Calculated properties

formula	symmetry	case	method	remark	result	experiment
Magnéli phase V7O13	-	-	r2SCAN+U	-	V/N 10.1 Å³ per atom	volume 9.93 Å³/atom (diffraction)
Ti5Si3	P63/mcm	dilute Ba solute	r²SCAN	it replaces Ti; with a chemical potential of -0.71 eV for the replaced atom	E_sol relative to the pure solute element 4.19 eV	-
TbCd2	P6/mmm, No. 191	neutral Tb vacancy (V_Tb), in the terbium-rich limit	r²SCAN	-	formation energy without structural relaxation 2.24 eV; change in total magnetization ΔM (4f moments not counted) -1.1 Bohr magnetons	-
YMgAg	P-62m, No. 189	dilute P impurity	r²SCAN	it replaces Ag	solution enthalpy at the solid solubility limit 0.53 eV; solute-induced volume change -12.0 Å³ per solute atom	-